{"compound": "Fr2Cs2Se", "space_group": "R-3m", "method": "r2SCAN", "ρ [g cm⁻³]": 3.48, "signed distance to the hull of all other phases (positive above) [meV atom⁻¹]": 61, "total DOS at the Fermi energy [per eV per atom]": 0.57}
{"compound": "AlFe3LiN8Si3", "space_group": "P-4", "method": "r2SCAN", "remark": "the magnetic order is undecided", "highest magnetic moment on any atom [μB]": 3.34, "μ0M [T]": 0.00, "magnitude of the spin polarization at the Fermi level [%]": 0.00, "energetic preference for ferromagnetism over the lowest-lying alternative ordering [meV per magnetic atom]": -240}
{"compound": "scheelite-type SrMoO4", "space_group": "I41/a", "method": "r2SCAN+U", "a-axis lattice thermal conductivity κ_lat at 300 K (r2SCAN+U, phonon BTE) [W/mK]": 3.88, "r2SCAN+U phonon thermal conductivity in the b direction at 300 K from the Boltzmann transport equation [W/mK]": 3.88, "c-axis lattice thermal conductivity at 300 K from the Boltzmann transport equation with r2SCAN+U [W/mK]": 3.33, "maximum directional κL at 300 K from the r2SCAN+U phonon Boltzmann transport equation [W/mK]": 3.88, "r2SCAN+U BTE phonon MFP at 50% thermal conductivity accumulation at 300 K [nm]": 16.4, "directionally averaged isotopically pure lattice thermal conductivity κ_lat at 300 K from the Boltzmann transport equation with r²SCAN+U [W/mK]": 3.75, "expt.": "thermal conductivity 4.2 W/(m K) (in the basal plane, 300 K), thermal conductivity 4.2 W/(m K) (tetragonal, single crystal, along c, 300 K)"}
{"compound": "lanthanum bismuth vanadium oxide La2BiV3O12", "space_group": "C2/c", "method": "r2SCAN", "shear modulus [GPa]": 46.5, "Young's modulus (Y) [GPa]": 125}
{"compound": "PPtSi", "space_group": "P2_1/c", "system": "(20-1) face", "method": "r2SCAN", "surface energy σ [J/m^2]": 1.36}
{"compound": "ISSc", "space_group": "Pmmn", "method": "r2SCAN", "magnetic moment [Bohr magnetons per atom]": 0.00}
{"compound": "cesium vanadium sulfide CsV4S8", "space_group": "C2", "method": "r2SCAN, averaged at 300 K, over all directions", "average hole effective mass [m₀]": 3.05}
{"compound": "WSi2 (tungsten disilicide)", "space_group": "C222", "method": "PBEsol", "shear modulus [GPa]": 187, "Young's modulus (Y) [GPa]": 442, "expt.": "WSi2 (I4/mmm): shear modulus 204 GPa, Young's modulus 468 GPa"}
{"compound": "AlAsGaLiTe2", "space_group": "Cmc2_1", "method": "DD-r2SCANH with spin-orbit coupling", "energy by which the lowest direct gap exceeds the band gap with the DD-r2SCANH functional [eV]": 0.00}
{"compound": "Al3BCs4O16Ti4", "space_group": "I-42m", "system": "(110) face", "method": "r2SCAN", "surface energy σ [J/m^2]": 0.95}
{"compound": "Be7SiN6", "space_group": "Pmm2", "method": "a fit to the RPA's screening (on r2SCAN's bands)", "inverse screening length [Å⁻¹]": 1.50}
{"compound": "Os4GaSi3", "space_group": "P4/mmm", "method": "PBEsol", "average volume per atom [Å³/atom]": 12.9}
{"compound": "NbTeI3", "space_group": "P2/c", "method": "r2SCAN+rVV10", "enthalpy of formation [eV/atom]": -0.55}
{"compound": "ScS (scandium monosulfide)", "space_group": "P6_3/mmc", "method": "r2SCAN", "incompressibility [GPa]": 106}
{"compound": "strontium iridium oxide SrIrO3", "space_group": "Cmcm", "method": "HSE06", "calculated bandgap [eV]": 1.27, "expt.": "SrIrO3 (Pnma): band gap 0 eV (a metal, no gap)"}
{"compound": "YGe5", "space_group": "Cmmm", "method": "r2SCAN", "average volume per atom [Å³/atom]": 20.4}
{"compound": "radium ruthenium oxide RaRuO4", "space_group": "Pnma", "method": "r2SCAN", "enthalpy of formation [eV/atom]": -1.77}
{"compound": "zirconium aluminum carbide Zr5Al3C", "space_group": "P6_3/mcm", "system": "(0001) face", "method": "r2SCAN", "surface energy σ [J/m^2]": 1.93}
{"compound": "Bi2Sb2C3H6Te5Cl2", "space_group": "P1", "method": "rev-vdW-DF2", "enthalpy of formation [eV/atom]": -0.28}
{"compound": "LiAlSiS4", "space_group": "C2221", "method": "HSE06", "calculated bandgap [eV]": 3.93}
{"compound": "copper beryllium oxide CuBeO2", "space_group": "P4_2/mmc", "method": "r2SCAN+U", "shear modulus [GPa]": 68, "Young's modulus (Y) [GPa]": 182}
{"compound": "Cs2PtSe12Te4", "space_group": "P-4b2", "method": "r2SCAN+rVV10", "shear modulus [GPa]": 8, "Young's modulus (Y) [GPa]": 22}
{"compound": "Be4AlAsSe4", "space_group": "Cmc21", "method": "r2SCAN with the gap of HSE06, with independent particles", "maximum refractive index over all polarization directions at a wavelength of 450 nm": 2.70}
{"compound": "B2LuO6V", "space_group": "R-3", "method": "HSE06", "calculated bandgap [eV]": 3.38}